Simulation summary

r2SCAN meta-GGA gives rhombohedral HfSi4Ta2Ti (R3m) a calculated band gap of 0.00 eV.
GGA-PBEsol gives rhombohedral silver tantalate (R-3c) (+1.5% uniaxial strain along [1-100]) (remark: doubtful) a directional harmonic mean hole mass ⟨1/m_h*⟩⁻¹ of 1.738 m0.
GW (G0W0@PBE) gives trigonal AsIn3P2 (P3m1) a calculated direct gap E_g,dir of 0.671 eV.
DFT-LDA predicts that SnZnO2 (R3m) (remark: doubtful: it includes the strain energy of another functional's geometry) has a heat of formation of -1.35 eV per atom.
GGA-PBE predicts that fcc nickel has a bulk modulus B of 206 GPa. In experiments on it, the bulk modulus is 186 GPa.
r2SCAN meta-GGA predicts that zinc-blende gallium arsenide has a bulk modulus B of 74 GPa. Experimentally, it has a bulk modulus of 74.8 GPa (zincblende).
PET-OMat-S (machine-learned potential) predicts that rhombohedral CSiTaTi (R3m) (remark: without LO-TO splitting) has a maximum zone-center phonon frequency (no LO-TO splitting) of 648 cm⁻¹.
PET-OMat-S (machine-learned potential) predicts that Fe2Pt3Ni3 (P-4m2) has a bulk modulus B of 115 GPa.
GGA-PBE predicts that cubic Cu4MgSn (F-43m) has a heat of formation of -0.13 eV per atom.
PET-MAD-S 1.6 (machine-learned potential) gives monoclinic CGe4Si4Zr (Cm) (remark: without LO-TO splitting) a maximum zone-center phonon frequency (no LO-TO splitting) of 742 cm⁻¹.
r2SCAN meta-GGA predicts that triclinic GeN4OSeSi3 (P1) (-1.5% biaxial strain in the (100) plane) (remark: doubtful) has a directional harmonic mean hole mass ⟨1/m_h*⟩⁻¹ of 1.844 m0.
GGA-PBEsol predicts that orthorhombic MoPt2Ta (Pmm2) has a heat of formation of -0.53 eV per atom.
MS2 predicts that rhombohedral As3O12RbSn2 (R-3) has a CBM effective mass of 0.40 m0.
GGA-PBE gives Ga3AlN2P2 (P3m1) (+2% biaxial strain in the (11-20) plane) a D(E) averaged from about 0.2 eV below to about 0.2 eV above E_F of 0.088 states/eV per atom.
RPBE gives YTaO4 (P-4m2) a cell volume per atom of 12.0 Å3/atom. Experiment gives YTaO4 (P2/c) a volume of 12.21 Å³/atom (diffraction).
GGA-PBEsol gives orthorhombic zirconium monosilicide (Cmmm) (remark: doubtful: it includes the strain energy of another functional's geometry) a heat of formation of -0.64 eV per atom. When ZrSi (FeB type, Pnma) is measured, the formation enthalpy is -37 kcal/mol, or -0.802 eV/atom (298 K).
r2SCAN+rVV10 predicts that tetragonal Ca2O6SnTi (I4/m) (remark: doubtful) has a directional harmonic mean hole mass ⟨1/m_h*⟩⁻¹ of 2.165 m0.
GGA-PBE predicts that trigonal Mo3N4W (P3m1) (P3m1 order with 6% unlike pairs) (remark: doubtful: it includes the strain energy of another functional's geometry) has an energy per atom referenced to the P-3m1 atomic arrangement of -19.88 meV/atom.
PBE+D3(BJ) gives rhombohedral GeN2Si (R3m) a cell parameter a of 2.945 Å, a lattice constant c of 21.02 Å, a mass density of 4.062 g/cm^3, an average distance from each atom to its closest neighbor of 1.820 Å, a min. Ge–1NN distance of 2.011 Å and a maximum first-shell Ge–neighbour separation r_max of 2.011 Å.
MACE-MPA-0 (machine-learned potential) gives rock-salt sodium iodide (-4.5% uniaxial strain along [111]) a strain energy of 3.729 meV/atom and a σ (uniaxial, tension positive) of -0.723 GPa.
GGA-PBEsol predicts that FeIn2S4 (Fd-3m) (+2.4% uniaxial strain along [001]) has a mass density of 4.714 g/cm^3, an average distance from each atom to its closest neighbor of 2.381 Å, a min. Fe–1NN distance of 2.289 Å, a maximum first-shell Fe–neighbour separation r_max of 2.289 Å and an average strain perpendicular to the loading direction of -0.825 %. In experiments on unstrained FeIn2S4 (indite, Fd-3m), the density is 4.59 g/cm³ (given as specific gravity).
GGA-PBEsol gives orthorhombic GeO8SiSn2 (Cmmm) (remark: doubtful: the differences between the cells may be largely numerical noise or rounding) a directional harmonic mean hole mass ⟨1/m_h*⟩⁻¹ of 1.360 m0.
SevenNet-l3i5 (machine-learned potential) predicts that TaCo2Al (P4/mmm) (remark: doubtful: it relaxed to a cell whose proportions differ from the given one's by over 8%) has a bulk modulus B of 197 GPa.
Stillinger-Weber (force field) predicts that CdHgSSe (R3m) (-4.5% biaxial strain in the (0001) plane, other dimensions held) has a strain energy of 50.59 meV/atom and a direction-averaged in-plane stress σ_ip (positive for tension) of -7.309 GPa.